We ran PET-OMat-S (machine-learned potential) on Ge5C3 (Amm2) (at 15 GPa) and found that its volume per atom is 13.4 Å3/atom. When ordered In0.25Al0.75N (Cm) (-3% uniaxial strain along [010]) is calculated with r2SCAN, the volume per atom is 11.4 Å3/atom. We ran PBEsol on hexagonal close-packed osmium (+1% biaxial strain in the (11-20) plane) and found that its volume per atom is 14.2 Å3/atom. When unstrained Os (P63/mmc) is measured, the volume is 13.99 Å³/atom (diffraction). We ran PET-MAD-S 1.6 (machine-learned potential) on D023 HfAl3 (I4/mmm) (+1.5% biaxial strain in the (100) plane) and found that its volume per atom is 17.2 Å3/atom. When CaMnPb2 intermetallic (I-4m2) (+2% biaxial strain in the (001) plane) is calculated with PBE, the volume per atom is 27.3 Å3/atom. When FePt2Ni intermetallic (Cmmm) is calculated with PET-OMat-S (machine-learned potential), the volume per atom is 13.2 Å3/atom. When GeSb2Se2Te2 (I-4m2) is calculated with PBE, the volume per atom is 28.9 Å3/atom. When monoclinic Y2O3 (C2/m) is calculated with PBEsol, the volume per atom is 13.5 Å3/atom. In the lab, Y2O3 (Ia-3) shows a volume of 14.89 Å³/atom (diffraction). When TiMnGa2 (Cmmm) is calculated with PBEsol, the volume per atom is 14.0 Å3/atom. When Ni9In3C (P4/mmm) is calculated with MACE-MPA-0 (machine-learned potential), the volume per atom is 12.5 Å3/atom. When h-BN (P63/mmc) (+1.5% uniaxial strain along [1-100]) is calculated with GFN1-xTB (tight binding), the volume per atom is 9.3 Å3/atom. Experimentally, unstrained BN (P63/mmc) has a volume of 9.04 Å³/atom (diffraction). When ordered LiTa0.5Nb0.5O3 (R3) (at 7.5 GPa) is calculated with PET-OMat-S (machine-learned potential), the volume per atom is 10.7 Å3/atom. When t-hafnium dioxide (+1.2% uniaxial strain along [001]) is calculated with MACE-MPA-0+D3(BJ) (machine-learned potential), the volume per atom is 11.1 Å3/atom. When unstrained HfO2 (P21/c) is measured, the volume is 11.53 Å³/atom (diffraction). We ran r2SCAN on CaMgGe (F-43m) and found that its volume per atom is 25.8 Å3/atom. When IrPtGeSi (Pm) is calculated with PBE, the volume per atom is 15.6 Å3/atom. When SrCuP (strontium copper phosphide) (P63/mmc) is calculated with PBE, the volume per atom is 21.1 Å3/atom. We ran PBE+D3(BJ) on YVSe4 (yttrium vanadium selenide) (P3m1) (remark: doubtful) and found that its volume per atom is 22.7 Å3/atom. When Pb2TiNbO6 (lead titanium niobium oxide) (P4/mmm) (at 15 GPa) is calculated with PBE, the volume per atom is 12.2 Å3/atom. When GaAlBN3 (P3m1) (at 1.5 GPa) is calculated with PET-MAD-S 1.6 (machine-learned potential), the volume per atom is 9.2 Å3/atom. We ran PET-OMAD-S (machine-learned potential) on ZrSiC2 (P3m1) and found that its volume per atom is 13.2 Å3/atom. We ran PET-OMAD-S (machine-learned potential) on zinc-blende CdTe (F-43m) (+1.5% biaxial strain in the (001) plane) and found that its volume per atom is 34.6 Å3/atom. As measured, unstrained CdTe (F-43m) has a volume of 34.01 Å³/atom (diffraction). When MoTi3Nb2N6 (molybdenum titanium niobium nitride) (P4/mmm) is calculated with r2SCAN, the volume per atom is 10.1 Å3/atom. When KCu4S3 (potassium copper sulfide) (P4/mmm) is calculated with PET-OMat-S (machine-learned potential), the volume per atom is 17.6 Å3/atom. When VCl (vanadium chloride) (Fm-3m) is calculated with r2SCAN (remark: not the ground state), the volume per atom is 19.0 Å3/atom. When NiCuSn2 intermetallic (Pmma) is calculated with PBEsol, the volume per atom is 17.4 Å3/atom. When PdCuIn intermetallic (P3m1) is calculated with PBE, the volume per atom is 16.3 Å3/atom. We ran PBE on CoBiTe (cobalt bismuth telluride) (P2/m) (-1.2% uniaxial strain along [100]) and found that its volume per atom is 22.6 Å3/atom. When MgCuS2 (magnesium copper sulfide) (P4mm) is calculated with LDA, the volume per atom is 19.1 Å3/atom. When Sr2ZrSnO6 (strontium zirconium tin oxide) (I4/m) (+1% biaxial strain in the (110) plane) is calculated with rigid-ion Morse (force field), the volume per atom is 14.0 Å3/atom. We ran optB88-vdW on 4H-Ge (P63/mmc) (+2.25% biaxial strain in the (10-10) plane) and found that its volume per atom is 25.1 Å3/atom. Experimentally, unstrained Ge (Fd-3m) has a volume of 22.64 Å³/atom (298 K, diffraction). We ran PBEsol on ordered ZnTe0.5Se0.5 (R-3m) and found that its volume per atom is 20.5 Å3/atom. We ran rev-vdW-DF2 on B2NSb (P-3m1) and found that its volume per atom is 11.8 Å3/atom.